First-principles data

Q: What does r2SCAN+rVV10 give for MnCoB4 [Pmn2_1]?
A: The volume is 7 Å³ per atom.

Task: estimate the HSE06+D3 result for Cu3I2Cl [C2/m].
Answer: heat of formation -0.3 eV per atom

Task: estimate the DFT (r2SCAN) result for Pd2AgCd [Fm-3m].
Answer: heat of formation -0.3 eV per atom

Q: What does r2SCAN+rVV10 give for AgRuF7 [C2/c]?
A: The ρ_calc is 4.30 g/cm^3, the energy relative to competing phases is 42 meV/atom and the cohesive energy is 3.51 eV per atom.

In the lab, LiFeO2 (tetragonal, I41/amd) shows an ordered moment of 4.5 μB (for Fe, 77 K).
Task: estimate the r2SCAN+U result for LiFeO2 (lithium iron(III) oxide) [Fd-3m].
Answer: maximum magnetic moment on an individual atom 4.01 Bohr magnetons, saturation magnetic polarisation Js 1.59 T and ferromagnetic stabilization energy relative to the lowest competing magnetic order 4.4 meV per magnetic atom

Q: What does DFT (r2SCAN) give for Ca2ReTcO6 [R-3]?
A: The ρ_calc is 6.52 g/cm^3 and the cohesive energy is 5.86 eV per atom.

Q: What does DFT (r2SCAN) give for TiW3 [P4/mmm]?
A: The total magnetic moment per atom is 0.0 μ_B/atom.

Q: What does r2SCAN+U give for LiNi3Si2O8 [R-3m]?
A: The maximum magnetic moment on an individual atom is 1.58 Bohr magnetons, the saturation magnetic polarisation Js is 0.46 T, the absolute value of the spin polarization at EF is 100 % and the ferromagnetic stabilization energy relative to the lowest competing magnetic order is 9 meV per magnetic atom.

Task: estimate the DFT (r2SCAN) result for RbKO [P-43m].
Answer: volume 24 Å³ per atom

Task: estimate the DFT (r2SCAN) result for YCo3P2 [P6/mmm].
Answer: maximum magnetic moment on an individual atom 0.69 Bohr magnetons, saturation magnetic polarisation Js 0.00 T, absolute value of the spin polarization at EF 0.0 % and ferromagnetic stabilization energy relative to the lowest competing magnetic order -32 meV per magnetic atom

Task: estimate the r2SCAN+rVV10 result for RbRhSn3 [P6_3/mmc].
Answer: ρ_calc 7.11 g/cm^3, energy relative to competing phases 166 meV/atom, cohesive energy 3.66 eV per atom and DOS at the Fermi level 0.27 per eV per atom

Task: estimate the DFT (r2SCAN) result for Co8Pt [P-31m].
Answer: ρ_calc 10.74 g/cm^3, cohesive energy 4.83 eV per atom and DOS at the Fermi level 0.92 per eV per atom

Q: What does DFT (PBE) give for BC [P6_3mc]?
A: The heat of formation is 0.5 eV per atom.

Q: What does DFT (r2SCAN) give for KMo6S8 [R-3]?
A: The volume is 20 Å³ per atom.

Q: What does DFT (r2SCAN) give for Tb2AuCd [P4/mmm]?
A: The ρ_calc is 10.63 g/cm^3, the energy relative to competing phases is 20 meV/atom and the DOS at the Fermi level is 0.65 per eV per atom.

Task: estimate the DFT (PBE) result for LaPtAu [C2/m] (remark: metallic, and in good metals electrons carry most of the heat).
Answer: average sound velocity vm 1.44 km s⁻¹, fastest elastic wave speed in any crystal direction 3.37 km s⁻¹, minimum sound velocity over all directions 0.84 km s⁻¹, polycrystalline acoustic impedance 39.3 MRayl and amorphous limit of the lattice thermal conductivity at room temperature from the Cahill model 0.38 W m-1 K-1

Q: What does r2SCAN+U give for CoMn4Cr3F20 [P-1]?
A: The heat of formation is -2.9 eV per atom.

Task: estimate the r2SCAN+U result for LiV2O5 [Cmc2_1].
Answer: calculated energy gap 0.6 eV

Q: What does DFT (PBE) give for SrIr2P2 [P3_121]?
A: The ρ_calc is 9.38 g/cm^3, the energy relative to competing phases is -91 meV/atom and the cohesive energy is 5.56 eV per atom.

Q: What does DFT (r2SCAN) give for Rb2PaF7 [C2/c]?
A: The total magnetic moment per atom is 0.0 μ_B/atom.

Measurements on RbYS2 (R-3m) find a volume of 26.95 Å³/atom (302 K, diffraction).
Q: What does hybrid DFT (HSE06) give for RbYS2 [R-3m]?
A: The volume is 27 Å³ per atom.

Q: What does DFT (PBE) give for CoWO2F4 [Cm]?
A: The heat of formation is -2.2 eV per atom.

Q: What does hybrid DFT (HSE06) give for RbMn4AsS3 [Amm2]?
A: The calculated direct gap Eg^dir is 2.21 eV.

Q: What does the RPA on the volume (on PBE's orbitals) give for TlAtF6 [R-3]?
A: The volume in the random-phase approximation is 17.40 Å³ per atom.